Calculated properties

beryllium zinc selenide Be4ZnSe5 [I-4m2, no. 119] / SCAN0 / computed direct band gap 4.480 eV
Zr2HfS5Te [P1, no. 1], +2% biaxial strain in the (001) plane, other dimensions held / LC-ωPBE / computed band gap Eg 6.2 eV
AlInSbAs [P3m1, no. 156] / r2SCAN meta-GGA / theoretical density 4.858 g/cm^3 / mean nearest-neighbour (NN) spacing 2.564 Å / cell parameter a 4.333 Å / c-axis length 7.115 Å / mean distance between the antimony site and the 4 closest atoms 2.707 Å
intermetallic PtCu15 [P-6m2, no. 187] / PET-OMAD-S (machine-learned potential) / formation energy 0.0 eV atom⁻¹
BaB2O3F2 [P31m] / rev-vdW-DF2 (remark: doubtful) / me* 0.51 m₀
intermetallic Ni3Zn [I4/mmm, no. 139] / vdW-DF / magnetic moment 0.2 Bohr magnetons per atom
Ca3V2O8 [C2/m], -1.5% uniaxial strain along [010] / evGW@r²SCAN / computed direct band gap 7.194 eV; vs expt.: unstrained Ca3V2O8 (R3c): optical gap = 3.55 eV (powder, UV-vis diffuse reflectance onset)
iron nickel zinc phosphide Fe2NiZnP [P4/mmm, no. 123] / DFT (PBEsol) (remark: not the ground state) / compression modulus 122 GPa